DFT results

| formula | space group | case | experiment | functional | V/N [Å^3/atom] |
|---|---|---|---|---|---|
| trigonal SnSi<sub>3</sub> | P3m1 | - | - | PET-OMAD-S (machine-learned potential) | 23.2 |
| orthorhombic CdHg<sub>2</sub>S<sub>3</sub> | C222 | - | - | MACE-MPA-0 (machine-learned potential) | 26.9 |
| rutile NbO<sub>2</sub> | - | - | NbO2 (I41/a): volume 11.59 Å³/atom (diffraction) | PET-OMat-S (machine-learned potential) | 12.3 |
| tetragonal Sr<sub>2</sub>FeBiO<sub>6</sub> | P4/mmm | - | - | r2SCAN | 13.6 |
| WMo3S8 | P-6m2 | - | - | PBE+D3(BJ) | 17.3 |
| TiO<sub>2</sub>-II | Pbcn | +0.5% uniaxial strain along [001] | unstrained TiO2 (P42/mnm): volume 10.40 Å³/atom (diffraction) | r2SCAN | 10.2 |
| VW3Ge4Si4 | Imm2 | - | - | PBE | 14.3 |
| trigonal InScAl<sub>2</sub>N<sub>4</sub> | P3m1 | - | - | PBE | 12.9 |
| tetragonal TiTaNbC<sub>3</sub> | I4mm | +0.8% biaxial strain in the (001) plane | - | CHGNet 0.3.0 (machine-learned potential) | 11.1 |
| B2 CoFe | - | at 12 GPa | CoFe (Pm-3m) at ambient pressure: volume 11.66 Å³/atom (diffraction) | MACE-MPA-0 (machine-learned potential) | 11.1 |
| Sc5GaN6 | P4/mmm | -2% biaxial strain in the (001) plane | - | MACE-MPA-0+D3(BJ) (machine-learned potential) | 10.7 |
| InGaAl2P4 | Cm | - | - | PET-OMat-S (machine-learned potential) | 22.1 |
| γ-Si<sub>3</sub>N<sub>4</sub> | - | +0.8% biaxial strain in the (110) plane | unstrained Si3N4 (P63/m): volume 10.39 Å³/atom (150 K, diffraction) | PBEsol | 8.4 |
| GeTiO3 | Pm-3m | - | - | PBEsol | 11.3 |
| monoclinic CdHg<sub>3</sub>Se<sub>2</sub>Te<sub>2</sub> | Pm | - | - | Stillinger-Weber (force field) | 30.8 |
| trigonal Cu<sub>2</sub>InGaO<sub>4</sub> | P-3m1 | - | - | SevenNet-0+D3(BJ) (machine-learned potential) | 12.5 |
| monoclinic Pb<sub>5</sub>Ge<sub>7</sub> | C2 | - | - | PBEsol | 25.1 |
| tetragonal Sn<sub>2</sub>Cd<sub>3</sub>Se<sub>4</sub>Te | I4mm | - | - | LDA | 24.3 |
| monoclinic HfTi<sub>3</sub>N<sub>4</sub> | C2/m | +3% biaxial strain in the (001) plane | - | PET-OMat-S (machine-learned potential) | 10.6 |
| orthorhombic Ba<sub>2</sub>ZnBiSb | Ima2 | -1.2% biaxial strain in the (100) plane | - | PBE | 37.1 |
| WSiC2 | P-4m2 | - | - | PBE | 11.9 |
| LuInGa2O6 | Cm | - | - | MACE-MPA-0 (machine-learned potential) | 12.9 |
| L12 TaIr<sub>3</sub> | - | - | volume 14.67 Å³/atom (diffraction) | LDA | 14.3 |
| cubic spinel Ge<sub>3</sub>N<sub>4</sub> | - | - | - | MS2 | 10.0 |
| trigonal InGaN<sub>2</sub> | P3m1 | -2% uniaxial strain along [11-20] | - | SevenNet-l3i5 (machine-learned potential) | 13.8 |
| hexagonal La<sub>2</sub>O<sub>3</sub> | - | +2% uniaxial strain along [0001] | unstrained La2O3 (Ia-3): volume 18.62 Å³/atom (diffraction) | SevenNet-l3i5+D3(BJ) (machine-learned potential) | 16.4 |
| Ti<sub>5</sub>Al<sub>2</sub>C<sub>3</sub> MAX phase | - | - | - | PET-OMat-S (machine-learned potential) | 13.3 |
| CdZnSSe | P3m1 | - | - | PET-OMat-S (machine-learned potential) | 24.9 |
| ZrCrN2 | P4/mmm | +0.75% biaxial strain in the (001) plane | - | r2SCAN | 11.1 |
| monoclinic NaPVO<sub>4</sub> | C2/c | - | - | PBE+U | 14.4 |
| Al4As3Sb | R3m | - | - | PBE+D3(BJ) | 24.3 |
| cubic Ca<sub>2</sub>HfZrO<sub>6</sub> | Fm-3m | at 3 GPa | - | LAK | 13.7 |